beta-cristobalite-type germania (I-42d) by hybrid DFT (HSE06) → mean atomic volume 16.5 Å^3/atom; vs experiment: GeO2 (P42/mnm): volume 9.26 Å³/atom (diffraction)
Sc4O4N (R-3m) by DFT (r2SCAN) → mean atomic volume 11.2 Å^3/atom
In(SeO4)(OH) (P21/c) by HSE06+D3 → mean atomic volume 12.5 Å^3/atom
CdLi2SiTe4 (I-4) by HSE06+D3 → mean atomic volume 28.7 Å^3/atom
Fe4Sb5Te3 (P1), no spin by DFT (r2SCAN) → mean atomic volume 20.4 Å^3/atom
pyrochlore In2Mn2O7 by DFT (r2SCAN) → mean atomic volume 10.4 Å^3/atom
SnHgAg2Te4 (P3m1) by r2SCAN+rVV10 → mean atomic volume 29.9 Å^3/atom
Hf4Lu2SrS12 (P-31m) by DFT (r2SCAN) → mean atomic volume 25.2 Å^3/atom
Zr2ScKN4 (R-3m) by DFT-PBEsol → mean atomic volume 13.2 Å^3/atom
Pd7Co3Mn2 (P-3m1) by DFT (r2SCAN) → mean atomic volume 14.1 Å^3/atom
AgZrS2 (R3m), no spin by DFT (r2SCAN) → mean atomic volume 20.4 Å^3/atom
Al5Ag3S9 (Cc) by r2SCAN+rVV10 → mean atomic volume 21.2 Å^3/atom
Nd6La13O28 (R-3m) by DFT (r2SCAN) → mean atomic volume 16.2 Å^3/atom
MgLiSb (P42/mmc) by r2SCAN+rVV10 → mean atomic volume 24.1 Å^3/atom
RhRuFeGe (F-43m) by DFT (r2SCAN) → mean atomic volume 13.4 Å^3/atom
Co3IrGe3Sb6Se3 (R-3) by r2SCAN+rVV10 → mean atomic volume 21.1 Å^3/atom
Sn4Cu5 (Pmm2) by DFT (r2SCAN) → mean atomic volume 17.7 Å^3/atom
TaLi3Te4 (I-43m) by DFT (r2SCAN) → mean atomic volume 25.4 Å^3/atom
Ga6CoSr (P4/mmm) by DFT (r2SCAN) → mean atomic volume 18.2 Å^3/atom
PtRe (R-3m) by DFT (r2SCAN) → mean atomic volume 14.8 Å^3/atom
CoScSi (P-62m) by DFT (r2SCAN) → mean atomic volume 14.8 Å^3/atom
MnHgGe2Te2O12 (P-3) by r2SCAN+U → mean atomic volume 11.9 Å^3/atom
Pt2TlSe3 (P-3m1) by r2SCAN+rVV10 → mean atomic volume 23.0 Å^3/atom
KSr2Ti3ON5 (P4/nmm) by DFT (r2SCAN) → mean atomic volume 14.6 Å^3/atom
Fe(NO3)2 (iron(II) nitrate) (Pbca) by r2SCAN+U+rVV10 → mean atomic volume 11.7 Å^3/atom
Al2Te3 (aluminum telluride) (P61) by DFT (r2SCAN) → mean atomic volume 32.4 Å^3/atom
Ta2Al3InGd4O16 (P21) by r2SCAN+rVV10 → mean atomic volume 12.1 Å^3/atom
Mo2CrGaO8 (Cmm2) by r2SCAN+U → mean atomic volume 10.6 Å^3/atom
Pt2PbSn3 (Pn-3m) by DFT (r2SCAN) → mean atomic volume 23.4 Å^3/atom
InS (indium monosulfide) (P-3m1) by r2SCAN+rVV10 → mean atomic volume 26.3 Å^3/atom; vs experiment: InS (Pnnm): volume 23.29 Å³/atom (diffraction)
Ga2O3 (C2/m) by r2SCAN+rVV10 → mean atomic volume 10.5 Å^3/atom
LiTbP4O12 (lithium terbium tetraphosphate) (C2/c) by DFT (r2SCAN) → mean atomic volume 12.3 Å^3/atom; vs experiment: volume 12.45 Å³/atom (293 K, diffraction)